Simulation summary

Within hybrid DFT (HSE06), Hf$_{2}$WTiO$_{8}$ in Cmm2, #35 is found to have a largest spin moment on one atom of 0.729 μB. Within r2SCAN+rVV10, Sb on the Sn site (next to 6 Te) in ZrSnS$_{2}$Te$_{2}$ in P3m1, #156 (substitution level 1/8) is found to have a density of states within about 0.4 eV of the Fermi level of 0.334 states/eV per atom. Within DFT-PBEsol, Au on the Co site in L12 TiCo$_{3}$ (substitution level 1/24) (remark: doubtful) is found to have a substitution energy of 0.1 eV. Ru$_{3}$Co$_{6}$Cu$_{5}$ in P3m1, #156 was studied in PET-OMat-S (machine-learned potential), where its energy of formation equals 0.1 eV/atom. ScPd$_{5}$As in P4/mmm, #123 was studied in hybrid DFT (HSE06), where its density of states within about 0.4 eV of the Fermi level equals 0.184 states/eV per atom. AgHg$_{2}$GaSe$_{3}$S in Cm, #8 was studied in DFT-PBEsol, where its bulk modulus equals 56 GPa. A (11$\bar{2}$0)-oriented surface of InGaPSb in P3m1, #156 (slab thickness = 6.3 Å) was studied in DFT (r2SCAN), where its surface energy equals 0.3 J/m2. Within BLYP, a neutral vacancy on the La sublattice (site 1 of 2) in La$_{2}$YLuO$_{6}$ in R3, #146 (30-atom cell, chemical potentials of the pure elements) (remark: doubtful: it includes the strain energy of another functional's geometry) is found to have a defect formation energy of 11.8 eV. Ga$_{5}$P$_{4}$Sb in I$\bar{4}$, #82 was studied in hybrid DFT (HSE06), where its computed widest gap near the Fermi level equals 2.021 eV and its computed gap between filled and empty levels equals 2.021 eV. Within DFT (r2SCAN), Ta on the Hf site in hafnium diantimonide in I4/mcm, #140 (substitution level 1/8) is found to have a substitution energy of 1.2 eV. A (010)-oriented surface of MgZn$_{3}$S$_{4}$ in Cm, #8 (slab thickness = 7.7 Å) was studied in hybrid DFT (HSE06), where its computed smallest direct gap equals 3.925 eV. Experiment gives Zn0.75Mg0.25S (alloy, P63mc) a band gap of 3.95 eV (film, 300 K, optical transmission). A (110)-oriented surface of WPt$_{2}$Cu in P4/mmm, #123 (slab thickness = 3.9 Å) was studied in SOGGA (remark: doubtful: it includes the strain energy of another functional's geometry), where its surface energy equals 2.8 J/m2. Within DFT-PBEsol, a thin film exposing the (101) face of Fe$_{8}$N (ca. 8 Å thick) is found to have a work function of 5.0 eV. A (100)-oriented surface of Ga$_{2}$AlN$_{2}$P in Imm2, #44 (slab thickness = 8.5 Å) was studied in GAM (remark: doubtful: it includes the strain energy of another functional's geometry), where its surface energy equals 0.8 J/m2. Neutral antisite Te on the Ge sublattice in Y$_{8}$Ge$_{3}$SbTe$_{4}$ in R$\bar{3}$m, #166 (32-site supercell) was studied in TASK, where its density of states within about 0.4 eV of the Fermi level equals 0.241 states/eV per atom. A (101)-oriented surface of Ag$_{4}$Cu in I4/m, #87 (slab thickness = 10.0 Å) was studied in r2SCAN+SOC, where its computed band gap equals 0.0 eV. Within r2SCAN+SOC, a (100)-oriented surface of LaZn$_{2}$GaGe in Imm2, #44 (slab thickness = 8.5 Å) (remark: doubtful: it includes the strain energy of another functional's geometry) is found to have a surface energy of 1.0 J/m2. Ba$_{3}$Ca in P$\bar{6}$m2, #187 was studied in WC, where its density of states within about 0.2 eV of the Fermi level equals 1.588 states/eV per atom and its mean Fermi velocity equals 1.859 10⁵ m/s. A neutral vacancy on the P sublattice (site 4 of 5) in Ga$_{5}$AlP$_{5}$Sb in Pmm2, #25 (24-atom cell, chemical potentials of the pure elements) was studied in OFR2 (remark: doubtful: it includes the strain energy of another functional's geometry), where its defect formation energy equals 2.9 eV. Si substituting for Cu in infinite-layer SrCuO2 in P4/mmm (25% Si) was studied in DFT (r2SCAN), where its density of states within about 0.4 eV of the Fermi level equals 0.373 states/eV per atom. Sr$_{2}$NiH$_{5}$ in I4mm, #107 was studied in SOGGA (remark: doubtful: it includes the strain energy of another functional's geometry), where its energy of formation equals -0.5 eV/atom. Within HSE06+D3(BJ), a two-dimensional structure of RhPoAt in C2/m, #12 (3L) is found to have a computed smallest direct gap of 1.065 eV. Within DFT (r2SCAN), a (010)-oriented surface of Ca$_{3}$YZr$_{2}$N$_{6}$ in C2/m, #12 (slab thickness = 5.0 Å) is found to have a density of states within about 0.2 eV of the Fermi level of 0.590 states/eV per atom. Ca$_{2}$Ge$_{3}$O$_{8}$ in C2/m, #12 was studied in DFT (r2SCAN) (remark: doubtful), where its hole mass (harmonic mean over directions) equals 2.479 m_e.